First-principles data

| Crystal | Symmetry | System | Theory | Remark | Result | experiment |
|---|---|---|---|---|---|---|
| InAlO3 | R32 | under uniaxial strain of +2.25% in the [0001] direction, other dimensions fixed | DFT (PBEsol) | - | low-frequency dielectric constant 13.6 | - |
| cubic perovskite yttrium orthoaluminate | Pm-3m | at 5 gigapascals | rSCAN | - | calculated band gap 3.42 eV | - |
| BaFe2TiO6 | R3 | - | DFT (PBEsol) | - | mass density 5.633 g/cc; nearest-neighbor distance averaged over all atoms 2.003 angstrom; cell parameter a 5.311 angstrom; c 14.23 angstrom; mean distance d_avg of the 6 nearest atoms from the Ti site 1.992 angstrom | - |
| P-gold(I) bromide | - | - | PBE+D3(BJ) | - | V/N 27.3 Å3/atom | volume = 28.02 Å³/atom (diffraction) |
| MnCo4Ni3 | P-4m2 | +0.8% biaxial strain in the (100) plane | MEAM (force field) | - | V/N 11.2 Å3/atom | - |
| monoclinic CoSb2 | P21/c | +0.5% uniaxial strain along [100] | PET-MAD-S 1.6 (machine-learned potential) | - | strain energy Es 0.263 meV per atom; uniaxial normal stress (compression negative) 0.836 GPa | - |
| ordered Hf0.5Zr0.5O2 | R-3m | at 6 gigapascals | r2SCAN meta-GGA | - | cell parameter a 3.555 angstrom; c 17.41 angstrom; mass density 8.726 g/cc; nearest-neighbor distance averaged over all atoms 2.168 angstrom; shortest O–neighbor distance in the first coordination shell 2.160 angstrom; distance from O to its farthest first-shell neighbor 2.192 angstrom | - |
| TiSi (titanium monosilicide) | Cmmm | - | PW91 | - | N(E) within ~0.2 eV of EF 0.543 states/eV per atom | - |
| MnP-type palladium monogermanide | Pnma | uniaxially strained by -2.25% along [001] | DFT (PBE) | - | cell parameter a 5.855 angstrom; b-axis lattice constant 3.637 angstrom; c 6.204 angstrom; mass density 9.001 g/cc; nearest-neighbor distance averaged over all atoms 2.518 angstrom; shortest Ge–neighbor distance in the first coordination shell 2.518 angstrom | PdGe (Pnma): a = 5.782, b = 3.481, c = 6.259 Å (on the paper's own axes) |
| SeSi3O8 | C2 | - | DFT (PBE) | doubtful | hole effective mass (harmonic mean over directions) 2.752 m0 | - |
| SnZnO2 | P4mm | at 4 gigapascals | PBE+D3(BJ) | - | calculated smallest direct gap 0.990 eV | - |
| ilmenite-type manganese metastannate | - | shear strain of +2.25% between the [11-20] and [0001] directions | WC | not the ground state | largest on-site spin moment 4.304 Bohr magnetons | - |
| C | Fd-3m | - | HSE03 | - | calculated smallest direct gap 6.740 eV | smallest direct gap = 7.3 eV (diamond, 298 K) |
| SmPtGa3 | I-4m2 | - | DFT (PBE) | - | heat of formation -0.66 eV/atom | - |
| Ga2In3N4As | Imm2 | - | r2SCAN meta-GGA | - | calculated band gap 0.00 eV | - |
| LuNi4Sn | F-43m | (001)-plane biaxial strain: +0.5% | MACE-MPA-0 (machine-learned potential) | - | V/N 14.3 Å3/atom | unstrained LuNi4Sn (F-43m): volume = 14.18 Å³/atom (diffraction) |
| AgAl3 | C2/m | (001) in-plane biaxial strain of +1.6%, no out-of-plane cell relaxation | DFT (PBEsol) | - | nearest-neighbor distance averaged over all atoms 2.773 angstrom; shortest Al–neighbor distance in the first coordination shell 2.757 angstrom; distance from Al to its farthest first-shell neighbor 2.969 angstrom | - |
| SC16 aluminum arsenide | - | - | r2SCAN meta-GGA | - | polycrystalline Poisson's ratio ν (Hill average) 0.220; Vickers hardness (empirical model) 7.667 GPa; longitudinal wave velocity of the polycrystalline aggregate 5.943 km s⁻¹; polycrystalline shear wave velocity 3.562 km s⁻¹; elastic-constant Debye temperature TD 424.3 K | AlAs (F-43m): Poisson's ratio = 0.27, longitudinal speed of sound = 5.7 km/s (approximate, derived from GaAs/AlAs superlattice line frequencies with elastic model, along growth axis, Raman folded acoustic phonons); AlAs (cubic, F-43m): Debye temperature = 417 K (300 K); AlAs (zincblende, F-43m): Vickers hardness = 5 GPa |
| MgW | Cmmm | -3% biaxial strain in the (010) plane | DFT (PBEsol) | without LO-TO splitting | top zone-centre optical mode 337 1/cm | - |
| Li5TaO5 | C2/m | - | DFT (PBEsol) | - | calculated band gap 3.75 eV | - |
| CoNi3Si8 | C2/m | (010)-plane biaxial strain: +0.75% | DFT (PBE) | - | cell parameter a 12.78 angstrom; b-axis lattice constant 3.811 angstrom; c 6.658 angstrom; mass density 4.784 g/cc; nearest-neighbor distance averaged over all atoms 2.332 angstrom; shortest Si–neighbor distance in the first coordination shell 2.324 angstrom | - |
| Sn2GeTe3 | P-3m1 | (11-20)-plane biaxial strain: -2% | DFT (PBEsol) | - | V/N 28.6 Å3/atom | - |
| TiSiO4 (titanium orthosilicate) | P2 | (100)-plane biaxial strain: +3% | DFT-LDA | - | calculated band gap 3.84 eV | - |
| CsFe2Se3 | Cmcm | - | r2SCAN meta-GGA | not the ground state | N(E) within ~0.4 eV of EF 0.618 states/eV per atom; spin polarisation in the vicinity of the Fermi level 11.75 %; largest on-site spin moment 3.060 Bohr magnetons | ordered moment = 1.71 μB (for Fe, at 4 K, by neutron diffraction, on a single crystal) |
| FePtNi6 | Pmm2 | (001)-plane biaxial strain: +1% | DFT (PBEsol) | - | V/N 11.3 Å3/atom | - |
| Re3MoO12 | P4/mmm | - | DFT (PBE) | doubtful | N(E) within ~0.4 eV of EF 0.203 states/eV per atom | - |
| ordered Sn0.75Ge0.25O2 | Immm | uniaxially strained by +0.75% along [010] | DFT (PBE) | - | distance from Sn to its farthest first-shell neighbor 2.114 angstrom; mean transverse normal strain -0.095 % | - |
| K3NaMnO4 | C2/c | - | PBE+U | - | heat of formation -1.60 eV/atom | - |
| SiGe2N4 | P2_1/m | shear strain of +6.75% between the [001] and [010] directions | PBE+D3 | - | hole effective mass (harmonic mean over directions) 1.242 m0 | - |
| CsHSO4 | P21/c | -1% biaxial strain in the (100) plane | HSE06@PBE | - | calculated smallest direct gap 7.225 eV | - |
| Janus SnSSe | - | - | PBE+D3(BJ) | - | c33 31.48 GPa; c44 10.88 GPa | - |
| ordered Sn0.75Si0.25O2 | Pmmm | (010)-plane biaxial strain: -2% | DFT (PBE) | - | V/N 11.1 Å3/atom | - |